DFT results

Gd3GaO (Pm-3m), ε_[001] = -1.2%, uniaxial by MACE-MPA-0 (machine-learned potential) (remark: not the ground state; without LO-TO splitting) -> maximum zone-center phonon frequency (no LO-TO splitting) 363 cm^-1
La2PtPb3 (Imm2) by PET-OMAD-S (machine-learned potential) (remark: without LO-TO splitting) -> maximum zone-center phonon frequency (no LO-TO splitting) 127 cm^-1
Mg2SiGeAs4 (I-4) by HSE06 hybrid DFT (remark: without LO-TO splitting) -> maximum zone-center phonon frequency (no LO-TO splitting) 393 cm^-1
Li2NiO2 (P-3m1) by DFT (PBEsol) (remark: without LO-TO splitting) -> maximum zone-center phonon frequency (no LO-TO splitting) 563 cm^-1
Ta5Rh (P4/mmm), (001) in-plane biaxial strain of +2% by DFT (PBEsol) (remark: without LO-TO splitting) -> maximum zone-center phonon frequency (no LO-TO splitting) 185 cm^-1
TeO2 (C2), -3% biaxial strain in the (100) plane by DFT (PBEsol) (remark: doubtful: it relaxed to a cell whose proportions differ from the given one's by over 8%; without LO-TO splitting) -> maximum zone-center phonon frequency (no LO-TO splitting) 734 cm^-1 [measured: unstrained TeO2 (alpha-TeO2 tetragonal, P41212): highest zone-centre phonon 784 cm⁻¹ (single crystal, polarized Raman)]
bismuth oxyselenide (I4/mmm), (100) in-plane biaxial strain of +3% by HSE06 hybrid DFT (remark: without LO-TO splitting) -> maximum zone-center phonon frequency (no LO-TO splitting) 426 cm^-1
HfAu4 (I4/m), ε_[001] = +0.5%, uniaxial by PET-OMat-S (machine-learned potential) (remark: without LO-TO splitting) -> maximum zone-center phonon frequency (no LO-TO splitting) 130 cm^-1